{"formula": "L12 TiRh3", "xc": "LAK", "volume [Å³/atom]": 14.7, "experiment": "volume = 13.96 Å³/atom (diffraction)"}
{"formula": "SrAl2TiO6", "sg": "R32", "case": "at 2.5 GPa", "xc": "rSCAN", "volume [Å³/atom]": 10.0}
{"formula": "InGaTeSe", "sg": "P2/m", "xc": "PBE", "volume [Å³/atom]": 26.5}
{"formula": "CrFeB2", "sg": "I41md", "case": "+2% uniaxial strain along [110]", "xc": "PBE", "volume [Å³/atom]": 8.3}
{"formula": "SnSiO4", "sg": "Cmmm", "xc": "PBE", "volume [Å³/atom]": 10.3}
{"formula": "A-type La2O3", "xc": "PBEsol", "volume [Å³/atom]": 15.9, "experiment": "La2O3 (Ia-3): volume = 18.62 Å³/atom (diffraction)"}
{"formula": "Hf3V3Al6C10", "sg": "P-3m1", "case": "-0.75% biaxial strain in the (0001) plane", "xc": "PBEsol", "volume [Å³/atom]": 10.7}
{"formula": "SnSrHf2O6", "sg": "Amm2", "xc": "r²SCAN", "volume [Å³/atom]": 14.2}
{"formula": "Li8HfO6", "sg": "R-3", "case": "at 2.5 GPa", "xc": "PET-MAD-S 1.6 (machine-learned potential)", "volume [Å³/atom]": 8.6}
{"formula": "HgBe5Te6", "sg": "Cm", "xc": "r²SCAN", "volume [Å³/atom]": 24.5}
{"formula": "WTiO4", "sg": "Cmmm", "case": "+1.5% biaxial strain in the (001) plane", "xc": "PET-OMAD-S (machine-learned potential)", "volume [Å³/atom]": 10.9}
{"formula": "pyrargyrite Ag3SbS3", "case": "-2.4% biaxial strain in the (0001) plane", "xc": "PET-OMat-S+D3(BJ) (machine-learned potential)", "volume [Å³/atom]": 21.1, "experiment": "unstrained Ag3SbS3 (R3c): volume = 21.91 Å³/atom (diffraction)"}
{"formula": "CaMgCl4", "sg": "C2/m", "case": "+1% uniaxial strain along [010]", "xc": "PET-OMAD-S+D3(BJ) (machine-learned potential)", "volume [Å³/atom]": 23.4}
{"formula": "Sc2Ba2CuO6", "sg": "I4/mmm", "xc": "MACE-MPA-0 (machine-learned potential)", "volume [Å³/atom]": 15.3}
{"formula": "TaInS2", "sg": "P63/mmc", "xc": "PBEsol", "volume [Å³/atom]": 20.3}
{"formula": "TaNb3N4", "sg": "C2/m", "case": "at 2.5 GPa", "xc": "r²SCAN", "volume [Å³/atom]": 10.7}
{"formula": "WC-type CrC", "case": "-1% biaxial strain in the (0001) plane", "xc": "PW91", "volume [Å³/atom]": 8.2}
{"formula": "CdSbSnBr", "sg": "Pmmn", "case": "+0.75% uniaxial strain along [010]", "xc": "SevenNet-l3i5 (machine-learned potential)", "volume [Å³/atom]": 29.9}
{"formula": "ferroelectric LiNbO3", "sg": "R3c", "case": "+2% uniaxial strain along [11-20]", "xc": "PBEsol", "volume [Å³/atom]": 10.6, "experiment": "unstrained LiNbO3 (R3c): volume = 10.55 Å³/atom (diffraction)"}
{"formula": "In2Al2P3Sb", "sg": "Cmm2", "case": "Cmm2 order", "xc": "PET-MAD-S 1.6+D3(BJ) (machine-learned potential)", "volume [Å³/atom]": 24.7}
{"formula": "SnPtS4", "sg": "P-3m1", "case": "-1% biaxial strain in the (0001) plane", "xc": "PET-OMAD-S+D3(BJ) (machine-learned potential)", "remark": "doubtful: it relaxed to a cell whose proportions differ from the given one's by over 8%", "volume [Å³/atom]": 18.3}
{"formula": "ScB3N4", "sg": "Imm2", "xc": "PBE+D3(BJ)", "volume [Å³/atom]": 10.4}
{"formula": "LaRu3Si2", "sg": "P6/mmm", "xc": "MACE-MPA-0 (machine-learned potential)", "volume [Å³/atom]": 17.0, "experiment": "LaRu3Si2 (P63/m): volume = 16.55 Å³/atom (diffraction)"}
{"formula": "ZrGe2SiO8", "sg": "C2", "xc": "rigid-ion Morse (force field)", "volume [Å³/atom]": 19.4}